compound & space group & method & remark & volume per atom [Å³ per atom] & measured \\
\hline
IrPtCo$_{6}$Ni$_{2}$ & Pm & HSEsol & - & 12.2 & - \\
Co$_{2}$PdNi$_{2}$ & I4/mmm & EAM (force field) & - & 11.9 & - \\
ordered Sn$_{0.5}$Ge$_{0.5}$Se$_{2}$ & P2/m & r2SCAN+D3(BJ) & - & 24.6 & - \\
MgPdAuZn & F-43m & PET-OMat-S (machine-learned potential) & - & 16.0 & - \\
Ni$_{9}$HfTi$_{8}$ & P31m & GGA-PBEsol & - & 13.3 & - \\
HgGa$_{2}$Se$_{2}$ & C2/m & PBE0+SOC & doubtful: it relaxed to a cell whose proportions differ from the given one's by over 8% & 29.5 & - \\
Al2O3 & P21/c & rigid-ion Morse (force field) & - & 9.1 & Al2O3 (R-3c): volume = 8.47 Å³/atom (diffraction) \\
Li$_{3}$CuAgO$_{4}$ & Cm & GGA-PBEsol & - & 10.4 & - \\